When Cd5MgSe3Te3 (P3m1) is calculated with DFT (PBEsol) (remark: without LO-TO splitting), the highest optical phonon frequency at Γ is 299 cm-1. We ran MACE-MPA-0 (machine-learned potential) on AuBiOTe (Cmme) (at a pressure of 1.5 GPa) (remark: without LO-TO splitting) and found that its highest optical phonon frequency at Γ is 382 cm-1. We ran MACE-MPA-0 (machine-learned potential) on Ga5N3As2 (R3m) (remark: without LO-TO splitting) and found that its highest optical phonon frequency at Γ is 579 cm-1. We ran PET-OMAD-S (machine-learned potential) on ordered ZrMoAl0.75Ga0.25 (Amm2) (remark: without LO-TO splitting) and found that its highest optical phonon frequency at Γ is 362 cm-1. We ran DFT (PBEsol) on YNi2Cu4 (I4/mmm) (remark: without LO-TO splitting) and found that its highest optical phonon frequency at Γ is 293 cm-1. When Sn4ZnTe5 (I4) is calculated with DFT (r2SCAN) (remark: without LO-TO splitting), the highest optical phonon frequency at Γ is 146 cm-1. When Ga4PNSb2 (Pmm2) is calculated with SevenNet-0 (machine-learned potential) (remark: doubtful: it relaxed to a cell whose proportions differ from the given one's by over 8%; without LO-TO splitting), the highest optical phonon frequency at Γ is 330 cm-1. When TaMoRu3Ag3 (P-6m2) is calculated with PET-OMAD-S (machine-learned potential) (remark: without LO-TO splitting), the highest optical phonon frequency at Γ is 242 cm-1. When RbLiMgCl4 (I4mm) is calculated with PET-OMat-S (machine-learned potential) (remark: without LO-TO splitting), the highest optical phonon frequency at Γ is 439 cm-1. We ran DFT (PBEsol) on Sr4Te3 (R-3m) (at a pressure of 0.5 GPa) (remark: without LO-TO splitting) and found that its highest optical phonon frequency at Γ is 152 cm-1. We ran DFT (r2SCAN) on ZnSe (R3m) (remark: without LO-TO splitting) and found that its highest optical phonon frequency at Γ is 241 cm-1. As measured, ZnSe (zincblende, F-43m) has a highest zone-centre phonon of 207 cm⁻¹ (Raman scattering). When Li2TlPO4 (I-42m) is calculated with hybrid DFT (HSE06) (remark: without LO-TO splitting), the highest optical phonon frequency at Γ is 1000 cm-1. When KLi2P (Fm-3m) is calculated with optPBE-vdW (remark: without LO-TO splitting), the highest optical phonon frequency at Γ is 277 cm-1. We ran DFT (r2SCAN) on BaScCuTe3 (Cmcm) (remark: without LO-TO splitting) and found that its highest optical phonon frequency at Γ is 213 cm-1. When pyrite-type magnesium dioxide is calculated with DFT (r2SCAN) (remark: without LO-TO splitting), the highest optical phonon frequency at Γ is 910 cm-1. When ZrPtCu2 (P4/mmm) is calculated with SevenNet-l3i5 (machine-learned potential) (remark: without LO-TO splitting), the highest optical phonon frequency at Γ is 165 cm-1. When Sn2PtS3Se3 (Cm) is calculated with rVV10 (remark: without LO-TO splitting), the highest optical phonon frequency at Γ is 301 cm-1. When MgZn2Sn2Se5 (R3m) is calculated with DFT (r2SCAN) (remark: without LO-TO splitting), the highest optical phonon frequency at Γ is 259 cm-1. We ran SevenNet-0 (machine-learned potential) on HfV2PtS8 (C2/m) (on the lattice of HfSn2PtS8) (remark: without LO-TO splitting) and found that its highest optical phonon frequency at Γ is 299 cm-1. When BeS (beryllium monosulfide) (P-3m1) is calculated with rVV10 (remark: without LO-TO splitting), the highest optical phonon frequency at Γ is 574 cm-1. We ran DFT (PBEsol) on TaWRu6 (P4/mmm) (remark: without LO-TO splitting) and found that its highest optical phonon frequency at Γ is 208 cm-1. We ran DFT (PBEsol) on CdCN2 (cadmium carbodiimide) (I-42d) (ε_biax = +1.5% in the (100) plane, all other strains zero) (remark: without LO-TO splitting) and found that its highest optical phonon frequency at Γ is 2039 cm-1. When BiSBr (bismuth thiobromide) (P2_1/m) (ε_biax = +1.6% in the (100) plane, all other strains zero) is calculated with HSE06+D3 (remark: without LO-TO splitting), the highest optical phonon frequency at Γ is 285 cm-1. In the lab, unstrained BiSBr (Pnma) shows a highest zone-centre phonon of 286.7 cm⁻¹ (Raman spectroscopy). We ran vdW-DF2 on CsNdO2 (R-3m) (remark: doubtful: the run may have ended in a false, metastable or unconverged electronic or spin state; without LO-TO splitting) and found that its highest optical phonon frequency at Γ is 391 cm-1.